- AgInBr4 (space group P3m1): PBE+D3(BJ) unit-cell parameter a 4.045 Å, cell length c 11.57 Å, mass per unit volume 5.492 g/cm³, average nearest-neighbor distance 2.825 Å
- alpha-plumbous oxide: LDA volume per atom 18.8 A^3/atom [lab value: volume = 19.67 Å³/atom (182 K, diffraction)]
- GeSi$_2$O$_6$ (space group #5), +1.6% (001) biaxial strain: GGA-PBEsol electron band mass 0.54 mₑ
- Al$_2$Ga$_5$InN$_8$ (space group #119), +1% (001) biaxial strain, out-of-plane dimension fixed: GLLB-SC calculated electronic band gap 2.83 eV
- gamma-MoC (space group P-6m2), +1% uniaxial strain along [0001]: GGA-PBE lowest optical-branch frequency at the BZ center (negative for an imaginary mode) 495.6 1/cm
- Cs2SnPbCl6 (space group P4/mmm): GGA-PBE hole effective mass m$_h$* harmonically averaged over directions 0.141 mₑ
- ordered Sn$_{0.4}$Ge$_{0.6}$ (space group #8): r²SCAN+rVV10 (remark: doubtful: it includes the strain energy of another functional's geometry) formation energy from the elements 0.04 eV per atom
- ordered FeGa$_{0.5}$Al$_{0.5}$ (space group #123): r²SCAN electronic density of states at the Fermi level N(E$_F$) 1.024 states/eV per atom, average electron speed at the Fermi level 3.099 10⁵ m/s, spin polarisation near the Fermi level -67.73 %, largest atomic spin magnetic moment 2.151 μB
- PtIr (space group #221): GGA-PBEsol formation energy from the elements 0.42 eV per atom
- MgGeSb$_2$ (space group #160), same cell size and shape as MgSnSb$_2$: LDA electronic density of states near the Fermi level (within about 0.2 eV) 0.394 states/eV per atom, average electron speed at the Fermi level 3.535 10⁵ m/s
- AgAl (space group P-6m2), -1.6% biaxial strain in the (0001) plane: SCAN calculated electronic band gap 0.00 eV
- Ti$_3$S$_5$Se (space group #156): PBE+D3(BJ) c$_{33}$ 56.73 GPa, c$_{44}$ 20.80 GPa, Poisson's ratio from the Hill-averaged bulk and shear moduli 0.197